Simulation summary

Crystal	Symmetry	System	measured	Functional	Remark	Result
potassium cadmium fluoride	Pm-3m	lattice fixed to that of KMnF3	-	SevenNet-0 (machine-learned potential)	-	Hill shear modulus 23.53 GPa; Hill Young's modulus EH 65.99 GPa; elastic constant C11 212.9 GPa; elastic constant C12 61.80 GPa; elastic constant C44 7.80 GPa; Hill-averaged Poisson ratio 0.402
intermetallic RuNiCu2	Cm	(100) in-plane biaxial strain of +2%	-	PBE	-	DOS within ~0.2 eV of EF 1.164 states/eV per atom; average vF 2.066 10⁵ m/s; spin polarization around the Fermi energy -26.03 %; highest spin moment of any atom 0.347 μ_B; energy relative to the unstrained structure 9.900 meV per atom; mean in-plane normal stress in the tension-positive convention 6.244 GPa
Ba2LaNbO6	C2/m	-	-	PBE	doubtful	harmonic mean of the directional hole effective masses 2.708 m0
Cl1 F1 Pb1	P63/mmc	-1% [0001] uniaxial strain	unstrained Cl1 F1 Pb1 (P4/nmm): volume = 20.40 Å³/atom (diffraction)	SCAN	-	volume 20.4 Å³/atom
yttrium indium gallium oxide YInGa2O6	Cm	+2.4% [100] uniaxial strain	-	PBE	doubtful	harmonic mean of the directional hole effective masses 1.583 m0
C3 Pb1 Si2	P3m1	-	-	PET-OMAD-S+D3(BJ) (machine-learned potential)	-	volume 12.5 Å³/atom
vanadium tantalum niobium oxide V2TaNbO8	Imm2	-0.8% [010] uniaxial strain	-	PBE	-	volume 11.1 Å³/atom
intermetallic NbCo2Cu	P3m1	-	-	PBEsol	-	formation energy per atom 0.23 eV per atom